DFT results

In the lab, Li3P (P63/mmc) shows a volume of 14.63 Å³/atom (167 K, diffraction). r²SCAN+rVV10 predicts that cubic Li<sub>3</sub>P (Pm-3n, no. 223) has a volume of 13 Å³ per atom.
r²SCAN predicts that rhombohedral Mo<sub>6</sub>NaS<sub>8</sub> (R-3, no. 148) has a formation energy of -0.9 eV per atom.
r²SCAN predicts that tetragonal Ni<sub>2</sub>CaSrH<sub>6</sub> (P4/nmm, no. 129) has a contrast of the reflectance between polarisations at 555 nm of 2 points.
r²SCAN predicts that cubic NbMg<sub>3</sub>NaAs<sub>4</sub> (P-43m, no. 215) has a calculated band gap of 1.5 eV.
r²SCAN+rVV10 predicts that monoclinic Pt<sub>2</sub>PdP<sub>6</sub> (P2<sub>1</sub>/c, no. 14) has a shear modulus of 123 GPa and a Young's modulus of 302 GPa.
HSE gives tetragonal Al<sub>2</sub>GaTlAs<sub>4</sub> (I-4, no. 82) a calculated band gap of 1.4 eV.
r²SCAN+rVV10 predicts that the (-221) surface of KPOF5 (P-1) (remark: perhaps lowered by a distortion) has a surface energy of 0.2 J/m².
r²SCAN gives the (111) tetragonal Al<sub>2</sub>Os<sub>3</sub>Ge<sub>2</sub>Si surface (P-4n2, no. 118) a surface energy of 2.3 J/m².
HSE06, on the structure from r²SCAN gives orthorhombic Ti<sub>2</sub>GdTlO<sub>6</sub> (Cmc2<sub>1</sub>, no. 36) an electronic permittivity of 5.18.
r²SCAN predicts that monoclinic Ga<sub>6</sub>La<sub>4</sub>O<sub>15</sub> (Cm, no. 8) has an electronic permittivity of 3.87, a lowest optical vibration at Γ of 37 cm⁻¹, a highest vibration at Γ, with the longitudinal shift of 769 cm⁻¹ and a mean frequency of the polar vibrations of 118 cm⁻¹.
r²SCAN gives the (131) orthorhombic ScGe<sub>2</sub> surface (Cmcm, no. 63) a work function of 4.0 eV.
r²SCAN+rVV10 gives rhombohedral Ca<sub>3</sub>Li<sub>2</sub>Ge<sub>2</sub>Te<sub>4</sub>Se<sub>2</sub> (R-3m, no. 166) a magnetic moment of 0.0 μB per atom.
r²SCAN gives HfZr2GeO8 (I-42m) a calculated band gap of 4.7 eV.
Meep, on r²SCAN predicts that cubic Co<sub>3</sub>Bi<sub>3</sub>O<sub>11</sub> (Pn-3, no. 201) (gap: HSE06, wavelength: 248, period: 100, width: 30, height: 150) has a wire-grid extinction ratio at 248 nm of 27.4 dB and a wire-grid transmittance at 248 nm of 45 %.
a fit to the RPA's screening (on r²SCAN's bands) gives orthorhombic Al<sub>4</sub>PbBaO<sub>8</sub> (Ama2, no. 40) an inverse range of the screening of 1.31 Å⁻¹.
r²SCAN, for the best-conducting or the mean polarisation gives tetragonal Mn<sub>2</sub>La<sub>2</sub>KO<sub>7</sub> (I4/mmm, no. 139) a photon energy at which transitions between bands give an ε2 of 1 for the best-conducting or the mean polarisation of 0.33 eV.
r²SCAN, from the Fermi surface gives CsTa3Te3 (P63/m) a mean plasma frequency of 2.24 eV.
r²SCAN+rVV10 gives orthorhombic U<sub>3</sub>BaK<sub>4</sub>O<sub>12</sub> (Fmm2, no. 42) a shear modulus of 26 GPa and a Young's modulus of 69 GPa.
r²SCAN+rVV10 predicts that cubic BiRuTa (F-43m, no. 216) has a calculated least direct gap of 1.21 eV.
r²SCAN+rVV10, from the Fermi surface gives tetragonal Sn<sub>2</sub>AlGe<sub>2</sub> (I-4, no. 82) a mean plasma frequency of 3.86 eV.
r²SCAN gives orthorhombic Ta<sub>2</sub>HgO<sub>6</sub> (Pbcn, no. 60) a density of 9.35 g/cm³, an energy above competing phases of 36 meV/atom and a cohesive energy of 6.20 eV/atom.
r²SCAN's bands fitted to HSE06's (with spin-orbit coupling) predicts that Ag2MgSnSe4 (Pc) (temperature: 300, bands: hse06, carriers: holes, doping: 19) has a band gap of the bands used, in HSE06 with spin-orbit coupling of 1.37 eV.
Experimentally, HfSiO4 (I41/amd) has a highest zone-centre phonon of 1018 cm⁻¹ (Raman spectroscopy). harmonic phonons in HSE06 (as a correction to r²SCAN's) gives tetragonal HfSiO<sub>4</sub> (I4<sub>1</sub>/amd, no. 141) a lowest optical phonon at Γ (negative if imaginary) by HSE06 of 150 cm⁻¹, a highest phonon at Γ without the LO shift by HSE06 of 1030 cm⁻¹, a lowest phonon among the waves that double the cell (negative if imaginary) by HSE06 of 83 cm⁻¹, a most imaginary phonon (negative, or 0 if there is none) by HSE06 of 0 cm⁻¹, a highest phonon by HSE06 of 1125 cm⁻¹ and a mean phonon frequency by HSE06 of 476 cm⁻¹.
r²SCAN gives cubic IrBaLiF<sub>6</sub> (F-43m, no. 216) a density of 5.80 g/cm³, an energy above competing phases of 58 meV/atom and a cohesive energy of 4.59 eV/atom.
r²SCAN gives Cs2CrTe2 (Ibam) a shear modulus of 4 GPa and a Young's modulus of 12 GPa.
r²SCAN+rVV10 predicts that triclinic WSnO<sub>4</sub> (P-1, no. 2) has a density of 6.93 g/cm³, an energy above competing phases of 68 meV/atom and a cohesive energy of 5.88 eV/atom.
r²SCAN predicts that baddeleyite-type ScOF has a density of 3.87 g/cm³, an energy above competing phases of -28 meV/atom and a cohesive energy of 6.66 eV/atom.
r²SCAN+rVV10 gives ScIrSe3 (P21/c) (no spin) a calculated least direct gap of 0.81 eV.
r²SCAN predicts that tetragonal BaSiAt (I-4, no. 82) has a bulk modulus of 14 GPa.
r²SCAN gives the (11-20) rhombohedral SnIn<sub>2</sub>SrO<sub>6</sub> surface (R3, no. 146) a surface energy of 1.2 J/m².
r²SCAN gives Sc4ZrC2N3 (R-3m) a volume of 12 Å³ per atom.
r²SCAN gives trigonal NbTi<sub>2</sub>CN<sub>2</sub> (P-3m1, no. 164) a shear modulus of 202 GPa and a Young's modulus of 494 GPa.